Computed values

Compound	Space group	System	Method	Remark	Result	experiment
Ni3CoSi8	Cmmm	neutral interstitial silicon (Si_i), calculated in a cell of 24 atoms	GGA-PBEsol	-	largest shift of a host atom 0.262 Å	-
GeFe2O4	I4_1/amd	substitutional gallium on the germanium site (Ga_Ge), site fraction 1/4	vdW-DF2	-	density of states within about 0.4 eV of the Fermi level 0.435 states/eV per atom; spin polarisation near the Fermi level -98.17 %; net spin moment of the cell 33 μB; largest spin moment on one atom 3.613 μB	-
Si	-	-	PET-MAD-S 1.6 (machine-learned potential)	-	volume 20.2 Å³/atom	volume 20.02 Å³/atom (298 K, diffraction)
GaCu2ScO4	P-3m1	neutral copper vacancy (V_Cu), calculated in a cell of 32 atoms	r2SCAN meta-GGA	-	calculated widest gap near the Fermi level 1.567 eV; calculated gap between filled and empty levels 0.000 eV	-
ZnBa3P2S (110)	P4/mmm	13.2-Å-thick slab	GGA-PBE	-	electron affinity 2.87 eV	-
BiNa (110)	P4/mmm	7.2-Å-thick slab	r2SCAN meta-GGA	doubtful	density of states within about 0.2 eV of the Fermi level 0.786 states/eV per atom	-
As2Se3	-	substitutional iodine on the selenium site (I_Se) (site 1 of 3) in a sheet, 8.33% I doping	GGA-PBEsol	doubtful	work function 4.30 eV	-
MoAsP	Cm	-	PET-MAD-S 1.6 (machine-learned potential)	-	transverse speed of sound in a polycrystal 3.656 km/s; elastic Debye temperature 478.1 K	-
SnGeSiN4	Pm	neutral germanium-on-silicon antisite defect (Ge_Si) (site 1 of 2), calculated in a cell of 28 atoms	HSE06@PBE	-	calculated widest gap near the Fermi level 3.089 eV; calculated gap between filled and empty levels 3.089 eV	-
Ti2BaAs2O	P4/mmm	neutral interstitial arsenic (As_i), calculated in a cell of 24 atoms	r2SCAN meta-GGA	-	density of states within about 0.4 eV of the Fermi level 0.450 states/eV per atom	-
WHfO5	Pmma	neutral tungsten-on-hafnium antisite defect (W_Hf), 28-site supercell, all Δμ = 0 relative to the elemental phases	GGA-PBEsol	doubtful	formation energy 4.09 eV	-
ilmenite TiNiO3	-	-	r2SCAN0	-	largest spin moment on one atom 1.761 μB	ordered moment 2.3 μB (for Ni, neutron diffraction)
Zr2Cu	I4/mmm	-	GGA-PBEsol	-	formation energy -0.15 eV/atom	formation enthalpy -32.85 kJ/mol (high-temperature calorimetry)
CdNiO2	P3m1	(11-20) surface, 6.5 Å film	DFT-LDA	doubtful	spin polarisation near the Fermi level -53.46 %	-
stibiocolumbite (SbNbO4)	-	-	HSE06@PBE	-	calculated widest gap near the Fermi level 4.065 eV; calculated gap between filled and empty levels 4.065 eV	band gap 3.12 eV (powder)
NiFeB2 (010)	Pmn2_1	15.6-Å-thick slab	DFT-LDA	doubtful: it includes the strain energy of another functional's geometry	surface energy 3.03 J/m2	-
1T-HfSe2	P-3m1	sheet, 3 layers	PBE+D3(BJ)	-	electron affinity 5.06 eV	-
Ta2WMo2	C2/m	-	PET-MAD-S 1.6 (machine-learned potential)	-	shear modulus (Hill average) 78.63 GPa; Young's modulus (Hill average) 206.6 GPa	-
rock-salt AgCl (001)	-	10.9-Å-thick slab	GGA-PBEsol	-	mean distance to the nearest neighbour 2.692 Å; distance between the film's outermost nuclei 8.350 Å; shortest distance between two atoms 2.665 Å	-
stishovite (SiO2)	P4_2/mnm	(110) facet, 5.9-Å-thick slab	rVV10	-	ionization energy 8.23 eV	SiO2 (amorphous): ionisation energy 9.4 eV
α-cristobalite GeO2	-	-	SevenNet-l3i5+D3(BJ) (machine-learned potential)	-	formation energy -1.64 eV/atom	GeO2 (phase not stated): formation enthalpy -580 kJ/mol (298 K)
SnSi5C6	P3m1	neutral Si vacancy (site 3 of 5), 48-atom cell	WC	-	net spin moment of the cell 0.095 μB; largest spin moment on one atom 0.063 μB	-
In2ScYN4 (010)	Cm	8.3-Å-thick slab	GGA-PBE	-	ionization energy 3.88 eV	-
β-MoGe2	I4/mmm	(101) surface, 12.4 Å film	r2SCAN meta-GGA	-	density of states within about 0.2 eV of the Fermi level 0.502 states/eV per atom	-